We ran LAK on Ba3Ga3Si2NbO14 (space group P321) and found that its theoretical bandgap is 4.28 eV.
When delta′-NbN (space group P63/mmc) (started as NiAs type) is calculated with PBEsol, the theoretical bandgap is 0.00 eV. As measured, NbN (Fm-3m) has a band gap of 0 eV (a metal, no gap).
When BaCaZr2O6 (space group Cmmm) is calculated with PBE, the theoretical bandgap is 3.15 eV.
We ran HSE03 on lithium bismuthate (space group R-3c) and found that its theoretical bandgap is 1.44 eV. Experiment gives LiBiO3 (Pccn) an optical gap of 1.7 eV (diffuse reflectance).
We ran LDA on TiReSe3Te (space group P3m1) (at 6 GPa) and found that its theoretical bandgap is 0.00 eV.
When Mn3PtN (space group R-3m) (+3% biaxial strain in the (10-10) plane) is calculated with LDA, the theoretical bandgap is 0.00 eV.
We ran GW (G₀W₀@PBE) on ScNbO4 (space group P-4m2) and found that its theoretical bandgap is 2.93 eV. In experiments on ScNbO4 (P2/c), the optical gap is 4.8 eV (from a fit with excitons, not a Tauc plot, at room temperature, by diffuse reflectance, on a powder).
We ran PBEsol on Ba3ZrTi2O9 (space group Pmm2) (at 1.5 GPa) and found that its theoretical bandgap is 2.17 eV.
We ran PBEsol on HfVO4 (space group P21/c) (-1.6% uniaxial strain along [010]) and found that its theoretical bandgap is 0.00 eV.
We ran r2SCAN on stannic sulfide (space group Fd-3m) and found that its theoretical bandgap is 1.50 eV. When SnS2 (P-3m1) is measured, the band gap is 2.28 eV (single crystal, 300 K, indirect, XPS and IPES).
When Au4Co5Sn3 (space group P3m1) is calculated with PW91, the theoretical bandgap is 0.00 eV.
We ran HSE06 on ordered Si1.5Sn0.5C (space group P321) and found that its theoretical bandgap is 1.51 eV.